{"formula": "hexagonal Co1 Si1 V1", "sg": "P-62m", "xc": "DFT-PBEsol", "lowest zone-center optical phonon frequency (negative if imaginary) [1/cm]": 101.8}
{"formula": "rhombohedral Hg1 Mg2 Te5 Zn2", "sg": "R3m", "case": "at 0.5 GPa", "xc": "DFT-r2SCAN", "lowest zone-center optical phonon frequency (negative if imaginary) [1/cm]": 17.42}
{"formula": "tetragonal Al1 As2 Ga2 N1", "sg": "I-4m2", "case": "at 5 GPa", "xc": "SOGGA11", "lowest zone-center optical phonon frequency (negative if imaginary) [1/cm]": 45.80}
{"formula": "beta-GaS", "sg": "P63/mmc", "measured": "thermal conductivity = 10 W/(m K) (single crystal, in the basal plane, 295 K, steady-state heat flow)", "xc": "rVV10", "lowest zone-center optical phonon frequency (negative if imaginary) [1/cm]": 24.02, "average κL at 300 K [W/m·K]": 18.20, "basal-plane (⊥ c) lattice thermal conductivity at T = 300 K [W/m·K]": 26.23, "lattice thermal conductivity (κxx + κyy + κzz)/3 at 300 K with one isotope per element [W/m·K]": 19.35}